## Pt₂AgZn [Pmmm], (100) biaxial strain, ε_∥ = +2%, ε_⊥ = 0
PET-MAD-S 1.6 (machine-learned potential) results
lowest zone-center optical phonon frequency (negative if imaginary): 65.20 cm⁻¹

## Ni2GeSi [Pmn21]
LDA results
remark: doubtful: it includes the strain energy of another functional's geometry
heat of formation: -0.5 eV per atom

## MgZn₂O₃ [Imm2], uniaxial strain ε = -1% along [010]
rigid-ion Morse (force field) results
volume per atom: 12 Å^3/atom

## HfSeS [P-3m1]
r2SCAN results
calculated VBM–CBM gap: 0.5 eV

## SnSiO4 [P2], +2% uniaxial strain along [010], other dimensions held
PBEsol+D3 results
m_e*: 0.47 mₑ

## KCoSe2 [C2/c]
MACE-MPA-0 (machine-learned potential) results
remark: not the ground state
volume per atom: 27 Å^3/atom

## CGeSi4 [Imm2], -3% uniaxial strain along [100]
GFN1-xTB (tight binding) results
volume per atom: 18 Å^3/atom

## In2GaAlS6 [Cm], +3% biaxial strain in the (010) plane
PBE+D3(BJ) results
m_e*: 0.52 mₑ

## HfZrTa2S8 [P2/m]
PBE results
electronic DOS in a window of about ±0.4 eV centered on the Fermi energy: 0.345 states/eV per atom

## MgCd2Se3 [Cmc21], on the lattice of MgCd2S3
GLLB-SC results
calculated minimum direct band gap: 2.888 eV

## RbBr [P6₃/mmc]
PBEsol results
mass density: 2.756 g/cm^3
average nearest-neighbor distance: 3.360 angstrom
a-axis length: 5.820 angstrom
unit cell dimension c: 6.793 angstrom
shortest Rb–X distance (X any atom): 3.360 angstrom
lab value: RbBr (Fm-3m): density 3.358 g/cm³ (273 K)

## C14 Laves phase TiCr₂
LAK results
electronic DOS in a window of about ±0.4 eV centered on the Fermi energy: 0.642 states/eV per atom

## Cd₂ZnO₃ [P6̄m2]
optB86b-vdW results
electronic DOS in a window of about ±0.4 eV centered on the Fermi energy: 0.168 states/eV per atom

## ZrMo₅N₆ [C2/m], -0.8% equibiaxial strain in (001)
PBEsol results
electronic DOS in a window of about ±0.4 eV centered on the Fermi energy: 0.393 states/eV per atom
strain energy: 2.855 meV atom⁻¹
average in-plane stress (tensile positive): -5.407 GPa

## CaZrNi₂Pb [Cmmm], at p = 2 GPa
MACE-MPA-0 (machine-learned potential) results
volume per atom: 19 Å^3/atom

## Zn₂SiO₄ [Pbam]
HSE06@PBE results
calculated VBM–CBM gap: 4.2 eV
lab value: Zn2SiO4 (willemite, R-3): band gap 5.4 eV

## TiAlAs [Fdd2]
r2SCAN results
a-axis length: 5.022 angstrom
b-axis length: 8.830 angstrom
unit cell dimension c: 8.498 angstrom
mass density: 5.280 g/cm^3
average nearest-neighbor distance: 2.631 angstrom
minimum first-shell distance around Ti: 2.628 angstrom

## B₂NP [P6̄m2], at p = 6 GPa
HSE06@PBE results
calculated minimum direct band gap: 0.623 eV

## CdO [Fm-3m]
PBEsol results
remark: without LO-TO splitting
highest optical phonon frequency at Γ: 250 cm⁻¹
lab value: highest zone-centre phonon 262 cm⁻¹ (rocksalt, infrared measurements)

## InN [F-43m]
PBE results
mass density: 6.638 g/cm^3
average nearest-neighbor distance: 2.187 angstrom
a-axis length: 5.051 angstrom
In-site bond length averaged over the 4 nearest neighbours: 2.187 angstrom
lab value: density 6.97 g/cm³ (cubic, X-ray), a = 4.98 Å (cubic, 300 K)

## hcp Rh [P63/mmc], at 4.5 GPa
MEAM (force field) results
lowest zone-center optical phonon frequency (negative if imaginary): 174.5 cm⁻¹

## Ge₃Si [P4̄m2], uniaxial strain ε = +1% along [001]
GFN1-xTB (tight binding) results
strain energy: 0.541 meV atom⁻¹
uniaxial stress (tension positive): 0.730 GPa

## ZrCo2Sn [Fm-3m], on the lattice of TiCo2Sn
PBEsol results
magnetization M: 0.5 μB/atom
lab value: unstrained ZrCo2Sn (Fm-3m): saturation moment per atom 0.45 μB (polycrystal, SQUID magnetometry)

## wurtzite ZnS
PBE+D3(BJ) results
calculated minimum direct band gap: 2.161 eV
lab value: band gap 3.91 eV (2H, 2 K, gap at Gamma)